Computed values

1. Heusler Co2MnSi, -2.4% biaxial strain in the (001) plane: r2SCAN V/N 10.6 Å^3/atom; vs observed: unstrained Co2MnSi (Fm-3m): volume = 11.09 Å³/atom (diffraction)
2. laitakarite (Bi4Se3), +2.4% uniaxial strain along [0001]: r2SCAN+D3(BJ) V/N 31.0 Å^3/atom; vs observed: unstrained Bi4Se3 (R-3m): volume = 30.08 Å³/atom (diffraction)
3. AgGe2Te3 (space group C2/c, monoclinic), -1% biaxial strain in the (010) plane: CHGNet 0.3.0 (machine-learned potential) V/N 26.5 Å^3/atom
4. Sc2In2AlN5 (space group R3m): PBEsol V/N 11.2 Å^3/atom
5. C10H10Fe (space group P21/c), at 4 GPa: r2SCAN+D3(BJ) V/N 7.4 Å^3/atom
6. Cr2B (space group I4/mcm), +1% uniaxial strain along [001]: SevenNet-0 (machine-learned potential) V/N 9.4 Å^3/atom; vs observed: unstrained Cr2B (I4/mcm): volume = 9.67 Å³/atom (diffraction)
7. AgCoCu2 (space group Pmm2, orthorhombic): EAM (force field) V/N 13.3 Å^3/atom
8. GeP2Sn (space group I-42d, tetragonal): r2SCAN V/N 22.7 Å^3/atom
9. 4Hb-S2Ta, -1.5% uniaxial strain along [1-100]: rev-vdW-DF2 V/N 18.8 Å^3/atom; vs observed: unstrained S2Ta (Fmm2): volume = 35.06 Å³/atom (diffraction)
10. α-AgGaO2, +1.5% biaxial strain in the (0001) plane: TPSSh V/N 12.4 Å^3/atom; vs observed: unstrained AgGaO2 (Pna21): volume = 13.59 Å³/atom (293 K, diffraction)
11. AuSbO2 (space group R-3m), -1% biaxial strain in the (0001) plane: PBEsol V/N 16.9 Å^3/atom
12. AgCu (space group P4/mmm, tetragonal): r2SCAN V/N 14.4 Å^3/atom